First-principles data

Pd4PtNi5 [C2/m] | EAM (force field) | volume 13.0 Å³ per atom
Al5NAs2Sb2 [Cm], at 0.5 GPa | PBEsol | volume 22.6 Å³ per atom
B1 CrC, -1% isotropic strain within the (001) plane | MACE-MPA-0 (machine-learned potential) | volume 8.0 Å³ per atom
VWZn [P3m1], -2% isotropic strain within the (11-20) plane | r2SCAN | volume 14.0 Å³ per atom
CH4N2Se [P4/nmm] | r2SCAN+D3(BJ) | volume 11.8 Å³ per atom
double perovskite Ba2LuRuO6, initial space group: Fm-3m | HSE06 | volume 14.2 Å³ per atom; vs experiment: volume = 14.15 Å³/atom (diffraction)
Ti5Mg2 [C2/m], under uniaxial strain of +2.25% in the [010] direction | EAM (force field) | volume 19.2 Å³ per atom
C18H10Cl2O2S2 [P21/c] | r2SCAN+D4 | volume 11.1 Å³ per atom; vs experiment: volume = 11.04 Å³/atom (130 K, diffraction)
Ge2H12B2N2 [P21/c], pressurized to 2 GPa | rVV10 | volume 8.6 Å³ per atom
RbMnCl3 [P4/mbm], ferromagnetic alignment | PBEsol | volume 24.8 Å³ per atom
Sc4PdPt2Ga [R-3m], +1.5% uniaxial strain along [0001] | r2SCAN+SOC | volume 18.1 Å³ per atom
Sc3InN2 [P63/mmc] | r2SCAN | volume 15.2 Å³ per atom
Sc2Fe2CoAl [C2/m], -1% isotropic strain within the (100) plane | SevenNet-l3i5 (machine-learned potential) | volume 14.5 Å³ per atom
Mg2Pb5Se2Te5 [R3m] | PBEsol | volume 38.5 Å³ per atom
VZrCN [R3m], under uniaxial strain of +1% in the [0001] direction | r2SCAN | volume 10.7 Å³ per atom
Ag7Cd [Fmmm] | r2SCAN | volume 17.6 Å³ per atom
Mo2Ni [I4/mcm], -0.8% isotropic strain within the (001) plane | PET-OMAD-S (machine-learned potential) | volume 13.7 Å³ per atom
In2Ga3P5 [Cm] | PBEsol | volume 22.1 Å³ per atom
CsGeBiI6 [P312] | mBEEF | volume 51.4 Å³ per atom
Gd2CN2O2 [P-3m1], +1.6% isotropic strain within the (0001) plane | SevenNet-l3i5 (machine-learned potential) | volume 15.1 Å³ per atom
YNaPb2S4 [P2/m] | HSE06 | volume 24.4 Å³ per atom
CSe2 [Pa-3] | r2SCAN+rVV10 | volume 29.4 Å³ per atom
AcCd2BiO6 [R3] | PBEsol | volume 15.2 Å³ per atom
Sr6Pt2Au [P-31m], -1.2% biaxial strain in the (0001) plane | r2SCAN | volume 38.5 Å³ per atom